Simulation summary

We ran DFT-r2SCAN on Ag14Pt8F (P3m1) and found that its net moment is 0.0 μB per atom.
When ScGa2O2 (R-3m) is calculated with DFT-r2SCAN, the net moment is 0.0 μB per atom.
When Fe16MgSr16Ba7N32 (P1) is calculated with DFT-r2SCAN, the net moment is 0.0 μB per atom.
We ran DFT-r2SCAN on SrLi4Si2S2 (P-3m1) and found that its net moment is 0.0 μB per atom.
When lithium gallate (Fd-3m) is calculated with DFT-r2SCAN, the net moment is 0.0 μB per atom.
When Ba7Ca8NiO32 (P1) is calculated with PBE0 (remark: the magnetic order is undecided), the net moment is 0.0 μB per atom.
We ran DFT-r2SCAN on Al6In6Ba3Si6O32F2 (P-1) and found that its net moment is 0.0 μB per atom.
We ran DFT-r2SCAN on Hf2YB6 (P6/mmm) and found that its net moment is 0.0 μB per atom.
We ran r2SCAN+rVV10 on Ni14Y21RbSi14Cl14 (P-3) and found that its net moment is 0.0 μB per atom.
When BiGa16As15 (P3m1) is calculated with r2SCANh, the net moment is 0.0 μB per atom.
We ran DFT-r2SCAN on Bi4HgNb8Ta18 (P4/mmm) and found that its net moment is 0.0 μB per atom.
When Bi3Mg2Ba2 (C2/m) is calculated with r2SCAN+rVV10, the net moment is 0.0 μB per atom.
When TiLa2Te4Se (Pnma) is calculated with r2SCAN+rVV10, the net moment is 0.0 μB per atom.
When ZrCuGe (Pnma) is calculated with DFT-PBEsol, the net moment is 0.0 μB per atom.
When CaMg2N2 (P-3m1) is calculated with DFT-HSE06, the net moment is 0.0 μB per atom.
When Co7FeSi16 (Fm-3m) is calculated with DFT-r2SCAN, the net moment is 0.0 μB per atom.
We ran DFT-r2SCAN on CoZr2PTe2 (R-3m) and found that its net moment is 0.0 μB per atom.
We ran DFT-r2SCAN on Pb5Au3Ni2Y5 (Imm2) and found that its net moment is 0.0 μB per atom.
When lithium cobalt oxide (Fd-3m) is calculated with DFT-r2SCAN, the net moment is 0.0 μB per atom.
We ran DFT-r2SCAN on Al3CsGe3O11 (P21) and found that its net moment is 0.0 μB per atom.
When Bi2BaO4 (P1) is calculated with DFT-r2SCAN, the net moment is 0.0 μB per atom.
We ran DFT-r2SCAN on Rh2NiTi (P42/mmc) and found that its net moment is 0.0 μB per atom.
When AlZn2 (P4/nmm) is calculated with DFT-r2SCAN, the net moment is 0.0 μB per atom.
When K19BaO(CN2)8F3 (C2) is calculated with r2SCAN+rVV10, the net moment is 0.0 μB per atom.
We ran DFT-r2SCAN on barium ruthenate (P63/mmc) and found that its net moment is 0.1 μB per atom. Experiment gives BaRuO3 (3C cubic perovskite, Pm-3m) a saturation moment per atom of 0.16 μB.
When Zr5Pd6Sn6Sb3 (P2221) is calculated with DFT-PBEsol, the net moment is 0.0 μB per atom.
When Cu4NiZr3 (P4/mmm) is calculated with DFT-r2SCAN, the net moment is 0.2 μB per atom.
When Al2GeO5 (Cc) is calculated with DFT-r2SCAN, the net moment is 0.0 μB per atom.
When SnNb2Ti4B10S2 (P-3m1) is calculated with DFT-r2SCAN, the net moment is 0.0 μB per atom.
When MoCu2O4 (Cmc21) is calculated with r2SCAN+U, the net moment is 0.0 μB per atom.
When TlTa4Hf16C16Sb8 (P-3m1) is calculated with r2SCAN+rVV10, the net moment is 0.0 μB per atom.
When W5Sc11O32 (P2) is calculated with r2SCAN+U (remark: the magnetic order is undecided), the net moment is 0.0 μB per atom.